Calculated properties

Compound; Space group; System; Method; Remark; Volume [Å³/atom]; lab value
Pb2ScVO6; Amm2; -; r2SCAN meta-GGA; -; 13.7; -
Co2Si5P7; P21; -; DFT (PBE); -; 15.5; -
SnAs2CSe5; P3m1; -; rev-vdW-DF2; -; 21.5; -
PbBiO2Cl; Cmcm; -; DFT (PBEsol); -; 19.1; volume = 19.49 Å³/atom (diffraction)
ZrSc2PbO6; R32; -; DFT (PBEsol); -; 12.7; -
ordered Sn0.25Si0.25Ge0.5; P31m; (0001) plane strained biaxially by -3%; PET-OMat-S (machine-learned potential); -; 24.7; -
InB2P3; Fmm2; -; r2SCAN+rVV10; -; 19.2; -
ordered NiP0.5As0.5; Amm2; (001) plane strained biaxially by -1.5%; PET-MAD-S 1.6 (machine-learned potential); -; 13.0; -
CaF2-type NiSi2; -; (001) plane strained biaxially by +1%; GFN1-xTB (tight binding); -; 15.0; unstrained NiSi2 (Fm-3m): volume = 13.17 Å³/atom (diffraction)
Rh9EuGe4; I4/mcm; -; PBE+U; -; 16.2; -
TiTa2NbC4; C2/m; -1% uniaxial strain along [100]; DFT (PBEsol); -; 10.7; -
Al2NP; P3m1; -; PBE+D4; -; 14.8; -
GeSi5C2; R3m; -; DFT (PBEsol); -; 14.4; -
ScLuSi2O7; C2/m; 67% unlike-species pairs, C2 ordering; DFT (PBEsol); -; 12.0; -
defect chalcopyrite CdAl2S4; I-4; at 4 GPa; DFT (PBE); -; 21.3; CdAl2S4 (I-4) at ambient pressure: volume = 22.82 Å³/atom (diffraction)
PdSr2O3; Immm; -; DFT-LDA; -; 14.4; volume = 15.05 Å³/atom (diffraction)
SnSi2; P3m1; (0001) plane strained biaxially by -3.6%; CHGNet 0.3.0 (machine-learned potential); doubtful: it relaxed to a cell whose proportions differ from the given one's by over 8%; 24.0; -
Zr6CN5; C2/m; +0.5% biaxial strain in the (010) plane; PET-MAD-S 1.6 (machine-learned potential); -; 12.4; -
monoclinic ZrLi2O3; -; -; rigid-ion Morse (force field); -; 10.1; -
ScNaSTe; R3m; 33% unlike-species pairs, R3m ordering; DFT (PBE); -; 24.6; -
cubic perovskite HfSrO3; -; 9 GPa; SevenNet-0+D3(BJ) (machine-learned potential); -; 13.3; -
Ru4Co3; R3; at 10 GPa; DFT (PBE); -; 12.0; -
ordered Ga0.75Al0.25N; Cm; 29% unlike-species pairs, Cm ordering; DFT (PBE); -; 11.5; -
ordered TiS1.25Te0.25Se0.5; Cm; -; DFT (PBEsol); -; 20.3; -
NbVBa2O6; P4/mmm; +0.75% uniaxial strain parallel to [001]; DFT (PBEsol); -; 13.0; -
TaNbN2; P3m1; at 5 GPa; PET-OMat-S (machine-learned potential); -; 13.1; -
SnGeSb2Te5; Cm; +1% uniaxial strain parallel to [001]; r2SCAN meta-GGA; -; 33.3; -
WMoSe2Te2; P3m1; +0.75% biaxial strain in the (0001) plane; rVV10; -; 24.1; -
PbP; P4/mmm; -; r2SCAN+D3(BJ); -; 24.5; -
NbNaO3; R3m; (0001) plane strained biaxially by -1.5%; PW91; -; 12.5; unstrained NbNaO3 (Pbcm): volume = 11.88 Å³/atom (diffraction)
Ga2InAs3; P3m1; -; DFT (PBEsol); -; 24.5; -
InYN2; P-3m1; -; DFT (PBEsol); -; 13.4; -